First-principles data

Task: estimate the GGA-PBEsol result for RbCaInP2 in P-4m2 (-2.4% biaxial strain in the (001) plane).
Answer: energy relative to the unstrained cell 8.459 meV/atom and mean in-plane stress, positive in tension -1.726 GPa

Q: What does HSEsol give for a 2D form of WSe2?
A: The computed smallest direct gap is 1.983 eV.

Task: estimate the GGA-PBE result for Cs3CoBr5 in I4/mcm ((001) in-plane biaxial strain of -1%).
Answer: volume 41.2 Å³ per atom
Measurements on unstrained Cs3CoBr5 (I4/mcm) find a volume of 37.39 Å³/atom (diffraction).

Task: estimate the rSCAN result for SbTiO3 in P4mm.
Answer: volume 13.2 Å³ per atom

Q: What does GGA-PBEsol give for ordered Cd0.5Zn0.5S in P3m1 (remark: without LO-TO splitting)?
A: The highest zone-center phonon is 325 cm⁻¹.

Task: estimate the HSE06@PBE result for Au2PbS3 in Cc.
Answer: computed smallest direct gap 0.849 eV

Task: estimate the PET-OMat-S+D3(BJ) (machine-learned potential) result for ordered ZnS0.25Se0.25Te0.5 in Pm.
Answer: volume 24.6 Å³ per atom

Q: What does AM05 give for Li4Fe4As3Bi in P4mm (spins ferromagnetic)?
A: The density of states within about 0.4 eV of the Fermi level is 0.695 states/eV per atom, the spin polarisation near the Fermi level is -27.85 % and the largest spin moment on one atom is 0.394 μB.